Task: estimate the r²SCAN result for Cs1 S1 [Immm].
Answer: theoretical energy gap 2.03 eV

Q: What does vdW-DF3-opt2 give for ordered InAs<sub>0.25</sub>P<sub>0.25</sub>Sb<sub>0.5</sub> [Cm] (+2.4% shear strain between [010] and [100])?
A: The theoretical energy gap is 0.00 eV.

Q: What does PBE0 give for In2CF2 [P-3m1]?
A: The theoretical energy gap is 1.01 eV.

Q: What does r2SCAN0 give for ordered Cd<sub>0.75</sub>Mg<sub>0.25</sub>Se<sub>0.25</sub>Te<sub>0.75</sub> [R3m]?
A: The theoretical energy gap is 2.27 eV.

Q: What does r²SCAN give for Bi4 Cd1 Ga4 Se1 [R3m]?
A: The theoretical energy gap is 0.00 eV.

Q: What does HSE06 give for Au2 Cu1 Sb1 Se4 [I-42m] (at 2 GPa)?
A: The theoretical energy gap is 0.00 eV.

Q: What does r2SCAN0 give for Bi1 Cd1 Li2 Mg1 Sb1 [Pmm2]?
A: The theoretical energy gap is 1.83 eV.

Task: estimate the evGW@r2SCAN result for Au1 C2 Rb1 [P4<sub>2</sub>/mmc].
Answer: theoretical energy gap 4.10 eV

Task: estimate the HSE06 result for Mo1 O4 Y1 [C2/c] (remark: doubtful).
Answer: theoretical energy gap 1.02 eV

Q: What does GGA-PBEsol give for Si1 Ti1 W1 [Pnma]?
A: The theoretical energy gap is 0.00 eV.

Q: What does r²SCAN give for Gd2S3-type Sc<sub>2</sub>O<sub>3</sub>?
A: The theoretical energy gap is 2.88 eV.
In experiments on Sc2O3 (cubic, Ia-3), the band gap is 6.0 eV.

Task: estimate the r2SCAN+rVV10 result for Mg2GeZnO4 [Pmm2] (on the lattice of Mg2SnZnO4).
Answer: theoretical energy gap 1.75 eV

Q: What does HSE06 give for KLaHf2O6 [P4/mmm] (on the lattice of KLaTi2O6)?
A: The theoretical energy gap is 5.20 eV.

Q: What does HSE06 give for Ti2Au3Ag [P4mm] (on the lattice of Sc2Au3Ag)?
A: The theoretical energy gap is 0.00 eV.

Task: estimate the r2SCAN+SOC result for Lu2Se3 [C2/c].
Answer: theoretical energy gap 1.48 eV

Q: What does PBEsol+D3 give for Al2 In1 N3 [P-3m1] (+3% uniaxial strain along [1-100], other dimensions held)?
A: The theoretical energy gap is 2.11 eV.

Task: estimate the r²SCAN result for Mg1 Si1 Sr1 [Pnma].
Answer: theoretical energy gap 0.23 eV

Q: What does GGA-PBEsol give for chalcopyrite AgGaSe2 [I-42d] (+2.4% uniaxial strain along [110], other dimensions held)?
A: The theoretical energy gap is 0.20 eV.
Experiment gives unstrained AgGaSe2 (I-42d) a band gap of 1.76 eV (single crystal, 295 K, optical absorption edge).

Q: What does r²SCAN give for Al3 Au5 Co1 Zr3 [Imm2]?
A: The theoretical energy gap is 0.00 eV.

Q: What does HSE06+D3(BJ) give for S3 Sc2 [P-3m1]?
A: The theoretical energy gap is 2.28 eV.
Experiment gives S3 Sc2 (Fddd) a band gap of 2.8 eV.

Q: What does HSE06 give for F6 Mg1 Sn1 [Fm-3m]?
A: The theoretical energy gap is 7.56 eV.

Q: What does HSE06 give for Al1 B4 P4 Sb1 [I-4]?
A: The theoretical energy gap is 1.74 eV.

Task: estimate the GGA-PBEsol result for Au4 Hf1 [I4/m] (+0.5% uniaxial strain along [001]).
Answer: theoretical energy gap 0.00 eV

Task: estimate the B1WC result for Cd2 Ge1 O4 [I-42m].
Answer: theoretical energy gap 2.89 eV
In the lab, Cd2 Ge1 O4 (amorphous) shows an optical gap of 3.4 eV.